Calculated properties

formula & space group & system & theory & remark & result & experiment \\
\hline
AuAg3 & Pmm2, #25 & - & DFT (PBEsol) & - & average volume per atom 16.7 Å³ per atom & - \\
BaAg3Ge & I4mm & on the lattice of BaAg3Pb & HSE06 hybrid DFT & - & min. optical phonon freq. at Γ (imag. as negative) 15.73 1/cm & - \\
TaAuNi2 & I4/mmm, #139 & - & DFT (PBEsol) & without LO-TO splitting & highest Γ-point phonon frequency 222 1/cm & - \\
AlN & F-43m, #216 & - & DFT-LDA & without LO-TO splitting & highest Γ-point phonon frequency 664 1/cm & AlN (F-43m): highest zone-centre phonon 646 cm⁻¹ (film, infrared spectroscopic ellipsometry) \\
Sr2LaAgF8 & I4/mmm, #139 & constrained to the Ca2LaAgF8 lattice & HSE06+BSE & doubtful & binding energy of the lowest Q = 0 exciton 2.027 eV; 589 nm refractive index with excitonic contributions included 1.593 & - \\
Sn4S7O & P1, #1 & - & DFT (PBEsol) & - & ε(0) 11.1 & - \\
PbGe7 & I-42m, #121 & - & DFT (PBEsol) & - & incompressibility 59 GPa & - \\
CaSiTeO6 & P312, #149 & - & DFT (PBEsol) & without LO-TO splitting & highest Γ-point phonon frequency 726 1/cm & - \\
Rb2LiBi & Cmcm, #63 & - & MACE-MPA-0 (machine-learned potential) & - & Voigt–Reuss–Hill shear modulus 7.40 GPa; Young's modulus (Voigt–Reuss–Hill average) 18.47 GPa; ν_H 0.248; longitudinal sound speed in the polycrystalline material 2.401 km/s; polycrystalline shear wave velocity 1.389 km/s; Θ_D (elastic) 132.2 K & - \\
CsNa2H3 & Immm, #71 & - & DFT (PBEsol) & - & formation energy -0.21 eV per atom & - \\
Mg2SnSiO6 & C2/m, #12 & - & DFT (PBEsol) & - & Θ_D (elastic) 510.7 K & - \\
Al5PSb4 & R3m & at 1.5 GPa & PET-OMAD-S+D3(BJ) (machine-learned potential) & - & Tr(κ_L)/3 at room temperature 17.40 W m⁻¹ K⁻¹; κ_L perpendicular to c at room temperature 19.48 W m⁻¹ K⁻¹; average lattice thermal conductivity of the isotopically pure crystal at room temperature 17.61 W m⁻¹ K⁻¹ & - \\
HfV2N & P4/nmm, #129 & - & WC & - & DOS near E_F (about ±0.2 eV) 0.870 states/eV per atom & - \\
Sn4SiGe3 & Pmm2 & - & DFT (PBEsol) & - & min. optical phonon freq. at Γ (imag. as negative) 29.83 1/cm & - \\
HfAuMg2 & F-43m, #216 & - & r2SCAN meta-GGA & - & formation energy -0.21 eV per atom & - \\
AlHf2Ti & P4/mmm, #123 & - & r2SCAN meta-GGA & - & formation energy -0.17 eV per atom & - \\